Computed values

crystal, space group, case, functional, remark, result, experiment
TiAuCuZn, F-43m, -, r2SCAN, -, E_f -0.28 eV atom⁻¹, -
MgLa2SiO6, "R-3, no. 148", -, PBEsol, -, hole conductivity effective mass (directional harmonic mean) 1.758 m_0; elastic tensor component C13 100.3 GPa; elastic tensor component C33 351.5 GPa; elastic tensor component C44 88.60 GPa, -
Na2InBiCl6, R3, -, PBEsol, doubtful, conduction-band effective mass 1.24 m_0, -
AlBN2, "P3m1, no. 156", +1% biaxial strain in the (0001) plane, HSE06, -, theoretical E_gap 5.76 eV, -
Al3NPAs, "P3m1, no. 156", -, HSE12, -, conduction-band effective mass 0.19 m_0, -
3R-AgInO2, -, -, r2SCAN, -, "lattice thermal conductivity at room temperature, averaged over x, y and z 21.55 W/mK; mean κ_lat of the monoisotopic crystal at room temperature 21.65 W/mK", -
In3BN2P2, "P-4m2, no. 115", -, r2SCAN, -, E_f -0.03 eV atom⁻¹, -
thiogallate-type CdAl2Se4, -, -, Hartree-Fock, without LO-TO splitting, highest Γ-point phonon frequency 381 cm^-1, -
Fr2CuAgS3O, "Cm, no. 8", -, AM05+U, doubtful: the cell and its end members may not have kept one structure, alloy formation enthalpy from the Amm2 parent compounds Fr2CuAgO4 and Fr2CuAgS4 19.82 meV per atom, -
Cd5S4Se, Cm, -, optB88-vdW, doubtful: it includes the strain energy of another functional's geometry, E_f -0.71 eV atom⁻¹, -
6H-ZnS, "P63mc, no. 186", at 4.5 GPa, r2SCANh, -, cell volume per atom 18.6 A^3/atom, "ZnS (4-layer polytype, P63mc) at ambient pressure: volume 19.81 Å³/atom (diffraction)"
K2AgNbO4, "I-4, no. 82", -, MACE-MPA-0 (machine-learned potential), -, K0 38 GPa, -
Zr2MnZn3, "R-3m, no. 166", -, r2SCAN, -, theoretical E_gap 0.00 eV, -
CuAgAl2Br8, "C2, no. 5", -, PET-OMat-S (machine-learned potential), -, K0 5 GPa, -
SnB2Se4, "I422, no. 97", -, r2SCAN, -, theoretical E_gap 1.97 eV, -
ReMo2S4SeTe, "Cm, no. 8", -, SCAN, doubtful: it includes the strain energy of another functional's geometry, alloy formation enthalpy from the Cm parent compounds Mo3S4SeTe and Re3S4SeTe 27.78 meV per atom, -
Sr4N2HI, R-3m, on the lattice of Ba4N2HI, HSE06, -, softest optical mode frequency at q = 0 (negative if unstable) 21.95 cm^-1, -
Nb2Ta2CN3, "P3m1, no. 156", -, PET-MAD-S 1.6 (machine-learned potential), -, softest optical mode frequency at q = 0 (negative if unstable) 95.70 cm^-1, -
K3BiSe4, "Cmmm, no. 65", -, PBEsol, without LO-TO splitting, highest Γ-point phonon frequency 184 cm^-1, -
Sr5CaMg2Ag4, "I4/mmm, no. 139", on the lattice of BaSr5Mg2Ag4, r2SCAN, without LO-TO splitting, highest Γ-point phonon frequency 158 cm^-1, -
Ba3MgO, "Pm-3m, no. 221", +1% biaxial strain in the (001) plane, SOGGA, -, softest optical mode frequency at q = 0 (negative if unstable) 34.08 cm^-1, -
InHBr, "C2/m, no. 12", -, r2SCAN, -, E_f -0.53 eV atom⁻¹, -
Sc3Al2AgSe8, R3m, -, PBEsol, -, cell volume per atom 23.3 A^3/atom, -
Pt2Al3, "I4/mmm, no. 139", -, r2SCAN, -, cell volume per atom 14.7 A^3/atom, -
LuAuSi, P63/mmc, -, PBEsol, without LO-TO splitting, highest Γ-point phonon frequency 342 cm^-1, -
α-Ti, P63/mmc, -, HSE06, -, density of electronic states g(E) within roughly 0.2 eV on either side of the Fermi level 0.564 states/eV per atom; avg. Fermi velocity vF 4.223 10⁵ m/s, -
Y2CN2O2, "P-3m1, no. 164", -, PBEsol, without LO-TO splitting, highest Γ-point phonon frequency 2112 cm^-1, -
NbCdI4, C2/m, on the lattice of VCdI4, LDA, -, theoretical E_gap 0.00 eV, -
Cs2TeCl4I2, "I4/mmm, no. 139", at 4.5 GPa, r2SCAN, -, "softest optical mode frequency at q = 0 (negative if unstable) 32.84 cm^-1; relative permittivity εr (electronic contribution, averaged over directions) 5.071; directionally averaged long-wavelength refractive index 2.252", -
WCoPt, "Imm2, no. 44", -1% uniaxial strain along [010], HSE06, -, theoretical E_gap 0.00 eV, -
Cu7Si, "Fm-3m, no. 225", +1% uniaxial strain along [110], r2SCAN-L, -, density of electronic states g(E) within roughly 0.2 eV on either side of the Fermi level 0.263 states/eV per atom; strain-induced change in total energy 0.072 meV per atom; applied uniaxial stress (σ > 0 for tension) 1.625 GPa, -
Ge4Si3C, P3m1, -, HSE12, without LO-TO splitting, highest Γ-point phonon frequency 655 cm^-1, -